{"compound": "CO2 (carbon dioxide)", "space_group": "P42/mnm", "system": "under an applied pressure of 6 GPa", "experimental value": "CO2 (Pa-3) at ambient pressure: volume 14.82 Å³/atom (150 K, diffraction)", "method": "SevenNet-0+D3(BJ) (machine-learned potential)", "cell volume per atom [Å^3/atom]": 11}
{"compound": "Al4Cu3La2Mg", "space_group": "P-4m2", "method": "PET-OMAD-S (machine-learned potential)", "remark": "doubtful: it relaxed to a cell whose proportions differ from the given one's by over 8%", "G_H [GPa]": 22.07, "polycrystalline Young's modulus (Hill) [GPa]": 60.06, "c11 [GPa]": 86.79, "c12 [GPa]": 58.57, "c13 [GPa]": 65.95, "c33 [GPa]": 95.02}
{"compound": "BaNdPt4", "space_group": "F-43m", "method": "PBEsol+SOC", "D(E) averaged from about 0.2 eV below to about 0.2 eV above E_F [states/eV per atom]": 1.489, "largest on-site spin moment [μ_B]": 3.073, "magnitude of the largest atomic orbital magnetic moment [μ_B]": 2.337}
{"compound": "NiAs-type chromium monotelluride", "experimental value": "ordered moment 2.45 μB (NiAs type, for Cr)", "method": "vdW-DF-cx", "D(E) averaged from about 0.2 eV below to about 0.2 eV above E_F [states/eV per atom]": 0.495, "mean carrier speed at the Fermi energy [10⁵ m/s]": 3.827, "spin polarization P close to the Fermi level [%]": 45.30, "largest on-site spin moment [μ_B]": 3.977}
{"compound": "Se6Sn2V", "space_group": "C2/m", "system": "ε_[010] = +3%, uniaxial", "method": "PBEsol+DMFT", "maximum long-time d-shell magnetic moment in the paramagnetic phase [μ_B]": 1.378, "largest instantaneous d-shell magnetic moment [μ_B]": 2.110, "mass enhancement m*/m": 2.224}
{"compound": "Na3AlF6 (sodium aluminum fluoride)", "space_group": "I4/mmm", "system": "under an applied pressure of 10 GPa", "method": "r²SCAN", "remark": "doubtful", "reciprocal of the direction-averaged inverse hole effective mass [m_e]": 4.518}
{"compound": "LaO4Zn3", "space_group": "Pm-3n", "method": "r²SCAN+D3(BJ)", "formation enthalpy [eV per atom]": -1.9}
{"compound": "AsBiCuRb5", "space_group": "R3m", "method": "GGA-PBEsol", "cell volume per atom [Å^3/atom]": 37}
{"compound": "Hg2MgSeTe3Zn", "space_group": "Aem2", "method": "HSE", "formation enthalpy [eV per atom]": -0.6}
{"compound": "GaInMgSSe2Te", "space_group": "P1", "method": "PET-MAD-S 1.6 (machine-learned potential)", "bulk elastic modulus [GPa]": 34}
{"compound": "In2S (indium(I) sulfide)", "space_group": "C2/m", "method": "GGA-PBEsol", "cell volume per atom [Å^3/atom]": 25}
{"compound": "Ca2HfO4", "space_group": "I4/mmm", "method": "GGA-PBEsol", "CBM effective mass [m_e]": 0.50}
{"compound": "In3Ru", "space_group": "P42/mnm", "system": "ε_[100] = +1%, uniaxial", "method": "r²SCAN", "energy difference ΔE with respect to the unstrained lattice [meV atom⁻¹]": 0.835, "uniaxial stress (+ tensile, − compressive) [GPa]": 1.203}
{"compound": "hexagonal tantalum disilicide", "system": "+0.75% isotropic strain within the (0001) plane", "method": "GGA-PBEsol", "D(E) averaged from about 0.2 eV below to about 0.2 eV above E_F [states/eV per atom]": 0.358, "energy difference ΔE with respect to the unstrained lattice [meV atom⁻¹]": 2.098, "mean in-plane normal stress in the tension-positive convention [GPa]": 3.182}
{"compound": "CdCr2GeO6", "space_group": "R3", "system": "at the lattice parameters of CdCr2SnO6", "method": "r²SCAN", "remark": "doubtful", "reciprocal of the direction-averaged inverse hole effective mass [m_e]": 5.505}
{"compound": "Ge2SSe2Sn", "space_group": "Imm2", "method": "GGA-PBEsol", "remark": "doubtful: it relaxed to a cell whose proportions differ from the given one's by over 8%", "lowest Γ-point phonon frequency excluding acoustic modes (imaginary reported as negative) [cm-1]": -114.6}
{"compound": "Ru3Co2Rh3", "space_group": "Pmm2", "system": "+4.5% shear strain between [010] and [001]", "method": "r²SCAN", "magnetic moment per atom [μB/atom]": 0.6}
{"compound": "CdO6Sc2Si", "space_group": "R3", "method": "r²SCAN", "remark": "doubtful: the result may have an error that comes from the set-up or the analysis", "avg. 1NN shell distance (Sc site) [Å]": 2.130}
{"compound": "AuLaO3", "space_group": "Ama2", "method": "SevenNet-l3i5 (machine-learned potential)", "lowest Γ-point phonon frequency excluding acoustic modes (imaginary reported as negative) [cm-1]": 83.09}
{"compound": "GeS6Sn2", "space_group": "R-3", "system": "under an applied pressure of 4 GPa", "method": "r²SCAN+rVV10", "CBM effective mass [m_e]": 0.34}
{"compound": "CCrHfN", "space_group": "Imma", "method": "MACE-MPA-0 (machine-learned potential)", "cell volume per atom [Å^3/atom]": 10}
{"compound": "GeO4Si3Sr12", "space_group": "Pm", "system": "ε_[001] = +3%, uniaxial", "method": "PET-OMat-S (machine-learned potential)", "energy difference ΔE with respect to the unstrained lattice [meV atom⁻¹]": 4.461, "uniaxial stress (+ tensile, − compressive) [GPa]": 1.702}
{"compound": "Ge6PbSi5", "space_group": "P3m1", "method": "r²SCAN", "formation enthalpy [eV per atom]": 0.1}
{"compound": "As2GeTi4Zr2", "space_group": "Amm2", "system": "under an applied pressure of 3 GPa", "method": "BEEF-vdW", "D(E) averaged from about 0.2 eV below to about 0.2 eV above E_F [states/eV per atom]": 0.520}